Calculated properties

## monoclinic ordered Sn0.25Ge0.5Si0.25O2 (#12)
HSE06@PBE results
computed smallest direct gap: 3.716 eV

## monoclinic VPO5 (#12), +3% shear strain between [010] and [100]
PBEsol results
computed smallest direct gap: 1.980 eV

## cubic ordered Ba0.75Sr0.25Te (#221), +2% uniaxial strain along [110]
HSE06@PBE results
computed smallest direct gap: 2.140 eV

## tetragonal ordered In0.5Al0.5Sb (#115)
HSE06@PBE results
computed smallest direct gap: 1.347 eV

## wurtzite AlP (#186), at 8 GPa
PBEsol results
computed smallest direct gap: 2.587 eV
observed: AlP (F-43m) at ambient pressure: smallest direct gap = 3.56 eV (300 K)

## hexagonal MoSTe (#186)
rev-vdW-DF2 results
computed smallest direct gap: 1.294 eV

## Ba2AgSb (Fm-3m), +3.38% shear strain between [110] and [001]
AM05 results
remark: doubtful: the k-points may have missed a band edge, or a crossing of bands
computed smallest direct gap: 0.555 eV

## CdF2, two-dimensional structure
PW91 results
computed smallest direct gap: 3.922 eV

## h-BN, -0.75% biaxial strain in the (0001) plane
GW (G0W0 from PBE) results
computed smallest direct gap: 5.193 eV
observed: BN (hexagonal (layered), P63/mmc): smallest direct gap = 6.42 eV (film, 300 K, photocurrent excitation spectroscopy)

## ordered TiS0.5Se1.5, two-dimensional structure, on the lattice of Sn2SSe3
PBEsol results
computed smallest direct gap: 0.666 eV

## NaTaS3 (R3m), at 2 GPa
PBE0@PBE results
computed smallest direct gap: 3.139 eV

## trigonal Sc2Ge2Te5 (#164)
PBE results
computed smallest direct gap: 0.740 eV

## orthorhombic ordered In0.25Ga0.5Al0.25P (#38), -1% biaxial strain in the (100) plane
HSE06@PBE results
computed smallest direct gap: 2.114 eV

## trigonal Al2NP (#156)
PBEsol0 results
computed smallest direct gap: 0.763 eV

## trigonal Sn3S5Se (#156)
LDA results
computed smallest direct gap: 1.003 eV

## trigonal LaYO3 (#156)
HSE03 results
computed smallest direct gap: 5.746 eV